First-principles data

- θ-Al2O3 in C2/m: r2SCAN+rVV10 calculated band gap 5.55 eV; vs experimental value: band gap = 7.4 eV (θ)
- O2 Ti1 in P3_121, No. 152: Buckingham (force field) volume 21.4 Å³/atom; vs experimental value: O2 Ti1 (P42/mnm): volume = 10.39 Å³/atom (diffraction)
- 3C-GeC, -2.25% (110) biaxial strain: GLLB-SC hole mass (harmonic mean over directions) 0.361 m_e
- Ge1 O3 Zr1 in Pnma, No. 62: MACE-MPA-0 (machine-learned potential) volume 12.9 Å³/atom
- BiGa2N3 in P3m1: MACE-MPA-0+D3(BJ) (machine-learned potential) energy of formation -0.14 eV/atom
- Cd1 Mg1 O6 Sn2 in R3, No. 146, +2% (0001) biaxial strain: MACE-MPA-0 (machine-learned potential) volume 12.8 Å³/atom
- Ni1 Pd2 Pt1 Si4 in Pm, No. 6, +0.75% (001) biaxial strain: LDA density of states within about 0.2 eV of the Fermi level 0.281 states/eV per atom, energy relative to the unstrained cell 1.268 meV/atom, mean in-plane stress, positive in tension 1.936 GPa
- BeZnSeTe in Pmm2: PBE+D3(BJ) (remark: without LO-TO splitting) top optical phonon 417 cm-1
- O4 Si1 Sn1 in I-4m2, No. 119: rigid-ion Morse (force field) (remark: without LO-TO splitting) top optical phonon 874 cm-1
- Ca1 Mg1 O8 Pt6 in Pm-3, No. 200: LDA density of states within about 0.4 eV of the Fermi level 0.216 states/eV per atom
- Al1 As2 Ga1 in Cm, No. 8: MACE-MPA-0 (machine-learned potential) energy of formation -0.42 eV/atom
- Cd1 Hg3 S4 in P3m1, No. 156: SevenNet-0 (machine-learned potential) volume 26.9 Å³/atom